DFT results

Within DFT (PBEsol), Mg6HfO8 (space group Fm-3m, no. 225) is found to have a ⟨ε_∞⟩ of 3.409, an isotropically averaged refractive index n(λ → ∞) of 1.846 and a refractive index difference n_e − n_o of 0.000.
Hf2N2S (space group Immm, no. 71) was studied in DFT (r2SCAN), where its atomic volume equals 16.4 Å³ per atom.
Within DFT (PBEsol), KHgInBr6 (space group P312, no. 149) is found to have a modulus of rigidity (Hill average) of 4.32 GPa, a Young's modulus E in the Hill approximation of 11.70 GPa, an elastic modulus C11 of 29.37 GPa, an elastic modulus C12 of 17.74 GPa and an elastic modulus C13 of 9.48 GPa.
Zn4SeTe3 (space group Pmm2, no. 25) was studied in DFT (PBEsol), where its compression modulus equals 53 GPa.
Ti2W2N3 (space group I4/mmm) was studied in DFT-LDA, where its formation energy per atom equals -1.38 eV per atom.
Within DFT (r2SCAN), AgTlSnClF5 (space group P1) is found to have an atomic volume of 20.1 Å³ per atom.
Sr2Rh (space group Fm-3m, no. 225) was studied in DFT (r2SCAN), where its atomic volume equals 32.4 Å³ per atom.
Within DFT-LDA, ScTaP2 (space group R-3m, no. 166) (cell parameters taken from ScZrP2) is found to have a calculated electronic band gap of 0.00 eV.
Within HSE12s, 3R-WS2 (space group R3m, no. 160) (biaxial ε_∥ = +3%, (0001) plane) is found to have a calculated direct band gap of 1.787 eV. Experimentally, unstrained WS2 (3R, R3m) has a smallest direct gap of 2.06 eV (77 K, A exciton transition energy, exciton binding not added).
Within PET-OMat-S (machine-learned potential), Zr3GeO8 (space group I-42m, no. 121) (applied [001]–[110] shear of +2.25%) is found to have an energy relative to the unstrained structure of 0.502 meV atom⁻¹ and a τ_shear of 0.620 GPa.
Nb3C2 (space group R-3c, no. 167) was studied in hybrid DFT (HSE06) (remark: without LO-TO splitting), where its top zone-centre optical mode equals 682 cm-1.
Within hybrid DFT (HSE06), CaAg2Ge (space group R-3m) is found to have an atomic volume of 22.2 Å³ per atom.
Within LDA (VWN), Sc4InAl (space group P-6m2, no. 187) is found to have a density of states within about 0.2 eV of the Fermi energy of 1.424 states/eV per atom.
Within BEEF-vdW, NaSr2InI2Br4 (space group P1, no. 1) (pressurized to 0.5 GPa) is found to have an atomic volume of 40.4 Å³ per atom.
MgTe (space group R-3m) (-3% uniaxial strain along [11-20]) was studied in r²SCAN+D3(BJ), where its atomic volume equals 32.4 Å³ per atom. In the lab, unstrained MgTe (P63mc) shows a volume of 33.00 Å³/atom (diffraction).
BaNbP2O8 (space group C2/m, no. 12) was studied in PBEsol+DMFT, where its largest paramagnetic-state d-shell local moment at long times equals 0.938 Bohr magnetons and its instantaneous d-shell moment (maximum over sites) equals 1.490 Bohr magnetons.
Within rev-vdW-DF2, PbO2 (space group I4/m, no. 87) (-4.5% strain applied along the [110] axis) is found to have a calculated electronic band gap of 0.44 eV. Measurements on unstrained PbO2 (β, P42/mnm) find an optical gap of 1.7 eV.
MgZn4S3Te2 (space group Imm2, no. 44) (-1% strain applied along the [100] axis) was studied in DFT (PBEsol) (remark: doubtful), where its ⟨ε_∞⟩ equals 6.851 and its isotropically averaged refractive index n(λ → ∞) equals 2.617.
Within DFT (PBEsol), MgGa2SnN4 (space group Pmm2, no. 25) is found to have a compression modulus of 150 GPa.
B2 TiRu was studied in revTPSS, where its density of states within about 0.2 eV of the Fermi energy equals 0.254 states/eV per atom and its average Fermi velocity equals 6.868 10⁵ m/s.
SiO2 (space group R32, no. 155) (pressurized to 5 GPa) was studied in DFT-LDA, where its calculated direct band gap equals 5.563 eV. Experimentally, SiO2 (P42/mnm) at ambient pressure has an optical gap of 8.75 eV (single crystal, 290 K, optical absorption threshold).
Within r²SCAN+rVV10, Zr2PdSi2 (space group Immm, no. 71) is found to have a formation energy per atom of -1.00 eV per atom.
Within DFT (PBEsol), MgIn2Hf3Ir6 (space group Immm, no. 71) is found to have a compression modulus of 215 GPa.
Within r²SCAN+SOC, NaInZrF6 (space group P312) is found to have a m_e* of 0.93 mₑ.